Computed values

Formula  System  Method  Computed energy band gap [eV]  observed
rutile-type F2Mg  (001)-plane biaxial strain: +3%  HSE06@PBE  8.90  unstrained F2Mg (P42/mnm): band gap = 12.4 eV (reflectance)